First-principles data

## AuAgIn (space group R3m), (11-20) surface, 4.7 Å film
r²SCAN results
remark: doubtful: the k-mesh, or the interpolation on it, may be too coarse
electronic density of states near the Fermi level (within about 0.2 eV): 0.393 states/eV per atom

## NiAs-type IrSn(10-10) surface, 6.9 Å film
PBE results
electronic density of states near the Fermi level (within about 0.2 eV): 0.475 states/eV per atom

## CuO (space group P42/mmc)
PW91 results
electronic density of states near the Fermi level (within about 0.2 eV): 0.551 states/eV per atom
mean magnitude of the group velocity on the Fermi surface: 2.978 10⁵ m/s

## ZrTe2 (space group P-3m1), sheet, 4 layers
LDA (VWN) results
electronic density of states near the Fermi level (within about 0.2 eV): 0.344 states/eV per atom

## PtPdSi2(010) surface (space group P21/m), 3.6 Å film
PBEsol results
electronic density of states near the Fermi level (within about 0.2 eV): 0.623 states/eV per atom

## YNi2Si2(100) surface (space group I4/mmm), 3.9 Å film
r²SCAN results
electronic density of states near the Fermi level (within about 0.2 eV): 0.690 states/eV per atom

## B2 NiAl (space group Pm-3m), (110) surface, 12.3 Å film
PBE results
electronic density of states near the Fermi level (within about 0.2 eV): 0.492 states/eV per atom

## MoPt2 (space group Immm), (010) surface, 3.9 Å film
PBEsol results
electronic density of states near the Fermi level (within about 0.2 eV): 1.351 states/eV per atom

## Pt2Ni3(001) surface (space group C2/m), 8.3 Å film
PBEsol results
electronic density of states near the Fermi level (within about 0.2 eV): 1.656 states/eV per atom
DOS spin polarization near EF: -56.38 %
maximum local spin moment: 0.773 Bohr magnetons

## Pd(001) surface, 11.6 Å film
PBE results
electronic density of states near the Fermi level (within about 0.2 eV): 2.209 states/eV per atom

## Heusler Ru2TiSn (space group Fm-3m), (110) surface, 8.8 Å film
WC results
remark: doubtful
electronic density of states near the Fermi level (within about 0.2 eV): 0.583 states/eV per atom

## PtPd5Si3(010) surface (space group Amm2), 16.8 Å film
PBE results
remark: doubtful: the k-mesh, or the interpolation on it, may be too coarse
electronic density of states near the Fermi level (within about 0.2 eV): 0.234 states/eV per atom

## ordered Ta0.5Nb0.5C (space group P-6m2)
PBE results
electronic density of states near the Fermi level (within about 0.2 eV): 0.811 states/eV per atom
mean magnitude of the group velocity on the Fermi surface: 3.403 10⁵ m/s

## NiZnSn2, (10-10) film, about 7 Å thick
MS2 results
electronic density of states near the Fermi level (within about 0.2 eV): 0.563 states/eV per atom

## Cr, (001) film, about 10 Å thick, with Co for the outermost Cr
LDA results
electronic density of states near the Fermi level (within about 0.2 eV): 1.148 states/eV per atom
DOS spin polarization near EF: -1.36 %
maximum local spin moment: 0.930 Bohr magnetons

## Pt3Se4Te2 (space group C2/m), (100) surface, 6.7 Å film
PBEsol results
remark: doubtful
electronic density of states near the Fermi level (within about 0.2 eV): 0.358 states/eV per atom

## RuIr(110) surface (space group P4/mmm), 9.5 Å film
PBEsol results
electronic density of states near the Fermi level (within about 0.2 eV): 1.191 states/eV per atom

## Nb2CN (space group R-3m)
PBEsol results
electronic density of states near the Fermi level (within about 0.2 eV): 0.314 states/eV per atom
mean magnitude of the group velocity on the Fermi surface: 7.262 10⁵ m/s

## PdPb2 (space group I4/mcm)
LDA results
electronic density of states near the Fermi level (within about 0.2 eV): 0.479 states/eV per atom

## Mn2Sb (space group P4/nmm)
r²SCAN results
remark: not the ground state
electronic density of states near the Fermi level (within about 0.2 eV): 0.719 states/eV per atom
DOS spin polarization near EF: -15.67 %
maximum local spin moment: 3.591 Bohr magnetons
experiment: ordered moment 2.13 μB (single crystal, for Mn, single-crystal neutron diffraction extrapolated to 0 K)

## CrB-type BaPb
RPBE+D3 results
electronic density of states near the Fermi level (within about 0.2 eV): 0.419 states/eV per atom

## Rh2Al9, (001) film, about 9 Å thick, with Pt for the outermost Al
LDA results
electronic density of states near the Fermi level (within about 0.2 eV): 0.450 states/eV per atom

## Sb, (0001) film, about 15 Å thick, with Ge for the outermost Sb
PBE results
remark: doubtful
electronic density of states near the Fermi level (within about 0.2 eV): 0.466 states/eV per atom

## face-centered cubic Ti(110) surface, 5.7 Å film
PBE results
electronic density of states near the Fermi level (within about 0.2 eV): 1.770 states/eV per atom